Computed values

| compound | symmetry | system | experimental value | theory | remark | result |
|---|---|---|---|---|---|---|
| rhombohedral NaAuC2N2 | R-3 | under 7.5 GPa pressure | - | r2SCAN | - | ΔV/V -17.88 % |
| NiAs-type titanium(II) telluride | - | - | - | PBE | doubtful | average Fermi velocity 2.017 10⁵ m/s |
| AgGaSeTe | I212121 | - | - | PBE | doubtful: it includes the strain energy of another functional's geometry | enthalpy of formation -0.36 eV per atom |
| tetragonal intermetallic TaTiNb2Cu4 | P4mm | under 4 GPa pressure | - | PBEsol | - | near-Fermi-level density of states (DOS, window half-width ≈ 0.2 eV) 0.774 states/eV per atom |
| monoclinic indium gallium aluminum nitride (In3GaAl2N6) | Cm | - | - | rev-vdW-DF2 | - | harmonic mean of the directional hole effective masses 0.375 m0 |
| cubic cesium lithium lutetium chloride (Cs2LiLuCl6) | Fm-3m | - | - | WC | - | lowest zone-centre optic mode frequency (negative when imaginary) 49.13 cm^-1 |
| InGaPAs | Cm | - | - | revPBE | - | calculated minimum direct band gap 0.527 eV |
| monoclinic barium lanthanum niobium oxide (Ba2LaNbO6) | C2/m | - | - | GW (G₀W₀@PBEsol) | - | calculated energy band gap 4.52 eV |
| triclinic ordered AgMg0.5Hg0.5AsS3 | P1 | [100] axis strained uniaxially by +1.5% | - | mBJ | doubtful | harmonic mean of the directional hole effective masses 1.388 m0 |
| tetragonal Cr2HfCN2 | I4/mmm | sheared by +2.25% between the [110] and [001] axes | - | PBE | not the ground state | mean NN distance 2.053 Å; smallest first-neighbour distance of nitrogen 1.991 Å; distance from nitrogen to the furthest atom in its first coordination sphere 2.241 Å |
| orthorhombic intermetallic FeCoPdCu | Pmmm | - | - | SevenNet-l3i5 (machine-learned potential) | doubtful: it relaxed to a cell whose proportions differ from the given one's by over 8% | bulk modulus B0 167 GPa |
| tetragonal ordered Sn0.5Ge0.5O2 | I4_1/a | - | - | PBE | - | theoretical density 6.528 g/cm³; mean NN distance 1.852 Å; a-axis length 4.860 Å; cell length c 11.00 Å; ⟨d⟩ from the Sn site to its 8 NNs 2.235 Å |
| tetragonal intermetallic NbPtAl2 | I-4m2 | - | - | MACE-MPA-0 (machine-learned potential) | - | V/N 15.6 Å³/atom |
| trigonal ordered In0.5Sc0.5N | P3m1 | at the lattice parameters of InAlN2 | - | PBEsol | without LO-TO splitting | highest-frequency Γ mode without LO–TO splitting 685 cm^-1 |
| RuSe2 | Pnnm | - | RuSe2 (Pa-3): volume = 17.41 Å³/atom (diffraction) | PET-MAD-S 1.6 (machine-learned potential) | - | V/N 18.4 Å³/atom |
| trigonal ordered PbSi0.5Ge1.5 | P3m1 | - | - | PBEsol | - | theoretical density 6.556 g/cm³; mean NN distance 2.507 Å; a-axis length 4.275 Å; cell length c 10.57 Å; ⟨d⟩ from the Pb site to its 4 NNs 2.740 Å |
| orthorhombic HfGeSi2O8 | Imm2 | - | - | PBEsol | - | enthalpy of formation -2.55 eV per atom |
| wurtzite AlP | P63mc | +2% biaxial strain in the (0001) plane | - | revPBE+D3(BJ) | without LO-TO splitting | highest-frequency Γ mode without LO–TO splitting 433 cm^-1 |
| orthorhombic intermetallic Pt3Zn3In2 | Pmm2 | - | - | PBE | - | near-Fermi-level density of states (DOS, window half-width ≈ 0.2 eV) 0.334 states/eV per atom |
| tetragonal ordered Ba0.5Ca0.5HfO3 | I-42m | - | - | PBEsol | - | calculated minimum direct band gap 4.084 eV |
| CsPbCl3 | R3m | +0.5% biaxial strain in the (0001) plane | - | PBEsol | without LO-TO splitting | highest-frequency Γ mode without LO–TO splitting 137 cm^-1 |
| orthorhombic intermetallic TiTaWMo | Cmm2 | - | - | WC | - | V/N 16.1 Å³/atom |
| monoclinic zirconium platinum sulfide (ZrPtS4) | P2/m | [001] axis strained uniaxially by +1% | - | PBE+D3(BJ) | - | distance from sulfur to the furthest atom in its first coordination sphere 2.557 Å; mean ε_trans -0.231 % |
| BaSnO2 | P4mm | - | - | rVV10 | - | enthalpy of formation -2.09 eV per atom |
| tin mercury selenide (SnHgSe2) | - | isolated sheet | - | HSE06 | doubtful: this k-mesh is coarse for a metal | workfunction 4.45 eV |
| cubic intermetallic CuAl | Pm-3m | - | - | PBEsol | - | near-Fermi-level density of states (DOS, window half-width ≈ 0.2 eV) 0.321 states/eV per atom; average Fermi velocity 8.944 10⁵ m/s |
| tetragonal Ge2SiN4 | I-42d | - | - | PBE | - | enthalpy of formation -0.31 eV per atom |
| 3C-SiC | F-43m | -1.5% biaxial strain in the (111) plane | unstrained SiC (zincblende, F-43m): electron mass = 0.31 m_e | PBEsol | - | electron effective mass m* 0.29 m0 |
| trigonal GeSi3C3Sn | P3m1 | [11-20] axis strained uniaxially by -0.8% | - | GFN1-xTB (tight binding) | - | V/N 14.3 Å³/atom |
| orthorhombic intermetallic Au3CuNi2Sn2 | Amm2 | [100] axis strained uniaxially by -3.6% | - | PBEsol | - | near-Fermi-level density of states (DOS, window half-width ≈ 0.2 eV) 0.479 states/eV per atom; elastic strain energy 5.655 meV/atom; tension-positive uniaxial stress -3.156 GPa |
| monoclinic In2AlBAs4 | Cm | - | - | PET-OMAD-S (machine-learned potential) | without LO-TO splitting | highest-frequency Γ mode without LO–TO splitting 524 cm^-1 |
| MoSe2 | - | sheet, -1.5% biaxial strain in its plane | - | PBE | without LO-TO splitting | highest-frequency Γ mode without LO–TO splitting 347 cm^-1 |